First-principles data

At the r2SCAN+rVV10 level, WSF4 in I4mm shows a ΔH_f of -2.3 eV per atom. According to DFT (r2SCAN), Ni5O7H4 in No. 5 has a volume per atom of 8 Å³/atom. According to r2SCAN with independent particles and HSE06's gap, Sn2OF2 in C2/m has an ε_∞ (IPA) of 4.17, an Abbe number (ν_d) of 12.6, a spread of the absorption onset energy E_onset between polarisations of 0.40 eV and an absorption coefficient at 589 nm of 0.00 per μm. At the DFT (r2SCAN) level, AlYSi in No. 187 shows a phonon-limited resistivity at 300 K along the most conductive direction (r2SCAN) of 25.99 uOhm cm, a r2SCAN electrical resistivity anisotropy ratio (max/min) of 1.14, a r2SCAN electron-phonon resistivity at 77 K in the Ziman approximation of 3.51 uOhm cm, a phonon-limited (1/ρ)(dρ/dT) at T = 300 K from r2SCAN of 0.39 % per K, an electron transport lifetime τ_tr at 300 K (Drude model, r2SCAN) of 40.8 fs and an unscreened plasma frequency ω_p from the r²SCAN functional of 2.10 eV. According to PET-OMAD, Reuss's bound at 300 K (on a structure that the potential relaxed and DFT didn't), AgCaGe in No. 189 has a MLIP-predicted bulk modulus (Reuss average) at 300 K of 55 GPa. According to optB86b-vdW, IrF4 in No. 43 has a magnetic moment of 0.2 μB per atom. According to r2SCAN+rVV10, PtTe in No. 160 has a volume per atom of 22 Å³/atom. Experiment gives PtTe (P63/mmc) a volume of 19.93 Å³/atom (diffraction). According to r2SCAN+rVV10 with independent particles and HSE06's gap, at long wavelengths, SrLiP in No. 129 has a Δn(ω→0) in the IPA of 0.044 and a n(0) (IPA) of 2.68.